First-principles data

tetragonal BaTiO3 [P4mm] was studied in HSE06, where its calculated band gap with spin-orbit coupling equals 3.28 eV. As measured, BaTiO3 (perovskite) has a band gap of 3.4 eV (thermal gap (electron-hole ionisation enthalpy), extrapolated to 0 K).
cubic SrF2 [Fm-3m] was studied in dielectric-dependent hybrid r2SCAN, where its calculated band gap with spin-orbit coupling equals 12.4 eV.
Within dielectric-dependent hybrid r2SCAN, orthorhombic SrHfO3 [Pnma] is found to have a calculated band gap with spin-orbit coupling of 6.84 eV. When SrHfO3 (Pnma) is measured, the band gap is 6.1 eV (film, spectroscopic ellipsometry).
Within r2SCAN+rVV10, cubic SrTiO3 [Pm-3m] is found to have a calculated band gap with spin-orbit coupling of 2.24 eV. Experiment gives it a band gap of 3.2 eV (298 K).
Within r2SCAN+rVV10, hexagonal ZnO [P63mc] is found to have a calculated band gap with spin-orbit coupling of 1.19 eV. Experiment gives ZnO (hexagonal, P63mc) a band gap of 3.3 eV.
Within dielectric-dependent hybrid r2SCAN, tetragonal AgInS2 [I-42d] is found to have a calculated band gap with spin-orbit coupling of 1.78 eV. Experimentally, it has a band gap of 1.9 eV (chalcopyrite, 298 K, low-temperature form).
Within HSE06, tetragonal AgAlTe2 [I-42d] is found to have a calculated band gap with spin-orbit coupling of 1.97 eV. In the lab, it shows a band gap of 2.35 eV.
Within HSE06, tetragonal MgGeP2 [I-42d] is found to have a calculated band gap with spin-orbit coupling of 2.09 eV. As measured, MgGeP2 (sphalerite, F-43m) has a band gap of 2.0 eV.
tetragonal CuInTe2 [I-42d] was studied in dielectric-dependent hybrid r2SCAN, where its calculated band gap with spin-orbit coupling equals 0.80 eV. Experiment gives CuInTe2 (I-42d) a band gap of 1.01 eV (chalcopyrite).
tetragonal ZnGeAs2 [I-42d] was studied in HSE06, where its calculated band gap with spin-orbit coupling equals 1.05 eV. When it is measured, the band gap is 1.15 eV.
ZnGeP2 [I-42d] was studied in HSE06, where its calculated band gap with spin-orbit coupling equals 1.87 eV. In the lab, ZnGeP2 (I-42d) shows a band gap of 2.0 eV (single crystal, absorption edge and electroreflectance).
Within HSE06, cubic GaAs [F-43m] is found to have a calculated band gap with spin-orbit coupling of 1.34 eV. Experiment gives GaAs (F-43m) a band gap of 1.5 eV (0 K).